Simulation summary

| crystal | space group | system | measured | method | remark | result |
|---|---|---|---|---|---|---|
| ordered Mg0.2Zn0.8S | R3m | -2.4% [11-20] uniaxial strain | - | r2SCAN | - | calculated smallest direct gap 2.762 eV |
| Al2BP3 | P3m1 | in the unit cell of Ga2BP3 | - | rev-vdW-DF2 | - | mean electron effective mass 0.35 electron masses |
| W4N3 | I4/mmm | - | - | PW91 | - | density of states within about 0.2 eV of the Fermi level 0.693 states/eV per atom |
| ZrPtS4 | P2/m | (100) plane strained biaxially by -0.75% | - | r2SCAN | - | mean electron effective mass 0.44 electron masses |
| Pb3Ti2SnO9 | P4mm | - | - | r2SCAN | - | volume 13.0 Å³ per atom |
| Hf3V2Se8Te2 | P3m1 | - | - | LDA | doubtful: it includes the strain energy of another functional's geometry | formation energy -0.91 eV per atom |
| lithium hexafluoroarsenate (LiAsF6) | R-3 | - | - | r2SCAN | - | volume 13.3 Å³ per atom |
| Mg3CrO4F | I4/mcm | - | - | PBE+U | - | formation energy -2.50 eV per atom |
| AuC6 | P6/mmm | P = 9 GPa | - | PBE | - | density of states within about 0.2 eV of the Fermi level 0.140 states/eV per atom |
| Cs2RbI3 | I4/mmm | +3% [001] uniaxial strain | - | PBEsol | without LO-TO splitting | highest zone-center phonon frequency 71 cm⁻¹ |
| Ag3AsSe3 | R3c | - | - | PBEsol | - | calculated smallest direct gap 0.889 eV |
| TaWCo4 | F-43m | - | - | PBE | - | formation energy -0.09 eV per atom |
| Ti3MoSi3Ge | Pm | -1% [100] uniaxial strain | - | r2SCAN | - | longest distance from Ge to its first shell of neighbours 2.914 Å; mean transverse strain 0.221 % |
| ordered W0.5Mo0.5S2 | P-6m2 | - | W0.5Mo0.5S2 (alloy, P63/mmc): band gap 1.4 eV (photoluminescence at ambient conditions) | HSE06@PBE | - | calculated band gap 1.41 eV |
| VNbCN | P3m1 | - | - | PBEsol | - | formation energy -0.75 eV per atom |
| Sr2TiTaO6 | P4/mmm | (001) plane strained biaxially by +1.5% | - | PW91 | - | density of states within about 0.2 eV of the Fermi level 0.211 states/eV per atom |
| potassium tetrafluorogallate (KGaF4) | I4/mcm | - | - | HSE06@PBE | - | calculated smallest direct gap 6.928 eV |
| ordered In1.5Al0.5O3 | R3 | (10-10) plane strained biaxially by +2% | - | SevenNet-0 (machine-learned potential) | - | energy relative to the unstrained cell 6.943 meV/atom; mean in-plane stress, positive in tension 4.543 GPa |
| HfSSe | - | sheet | - | PBE | - | calculated smallest direct gap 0.783 eV |
| GeSi3 | Cm | - | - | SCAN | - | mean electron effective mass 0.25 electron masses |
| Sc3In2N5 | R-3m | -2.4% biaxial strain in the (0001) plane | - | PET-OMAD-S (machine-learned potential) | - | energy relative to the unstrained cell 18.98 meV/atom; mean in-plane stress, positive in tension -11.04 GPa |
| GaAl2As3 | P3m1 | (0001) plane strained biaxially by -2.4% | - | GFN1-xTB (tight binding) | - | lowest optical phonon at the zone centre (negative if imaginary) 38.50 cm⁻¹ |
| TiGeSi2N4O2 | P1 | - | - | LAK | - | calculated band gap 3.23 eV |
| Ga2AlPAs2 | P3m1 | (0001) in-plane biaxial strain of +1%, no out-of-plane cell relaxation | - | PBE | - | lowest optical phonon at the zone centre (negative if imaginary) 60.80 cm⁻¹ |
| delafossite copper indium oxide | R-3m | (0001) in-plane biaxial strain of -3%, no out-of-plane cell relaxation | unstrained CuInO2 (3-layer polytype, R-3m): highest zone-centre phonon 678 cm⁻¹ (powder, Raman) | PET-OMat-S (machine-learned potential) | without LO-TO splitting | highest zone-center phonon frequency 672 cm⁻¹ |
| TaWNi6 | P-6m2 | - | - | PET-OMat-S (machine-learned potential) | - | shear modulus (Hill average) 93.62 GPa; Young's modulus (Hill average) 248.0 GPa; elastic constant C11 388.2 GPa; elastic constant C12 190.8 GPa; elastic constant C13 143.7 GPa; elastic constant C33 390.1 GPa |
| SiCO4 | C2 | P = 7.5 GPa | - | SevenNet-l3i5 (machine-learned potential) | - | volume 11.4 Å³ per atom |
| ordered Sn0.25Si0.25Ge0.5 | P3m1 | -1.2% [11-20] uniaxial strain | - | r2SCAN | - | energy relative to the unstrained cell 1.346 meV/atom; uniaxial stress, positive in tension -1.379 GPa |
| L12 AlFe3 | - | - | - | PBEsol | - | lowest optical phonon at the zone centre (negative if imaginary) 230.3 cm⁻¹ |
| W3ReSe8 | P-6m2 | +1.6% uniaxial strain along [11-20] | - | PBE+D3(BJ) | - | density of states within about 0.4 eV of the Fermi level 0.240 states/eV per atom; spin polarisation near the Fermi level 22.45 %; largest spin moment on one atom 0.416 μB; energy relative to the unstrained cell 1.819 meV/atom; uniaxial stress, positive in tension 1.915 GPa |
| germanium carbide (GeC) | R-3m | in the unit cell of SiC | - | PBE | - | mean distance to the nearest neighbour 1.731 Å; mean distance from the Ge site to its 3 nearest neighbours 1.929 Å |
| Mo6CaS8 | R-3 | -1.6% uniaxial strain along [0001] | - | PBEsol | - | energy relative to the unstrained cell 2.915 meV/atom; uniaxial stress, positive in tension -3.207 GPa |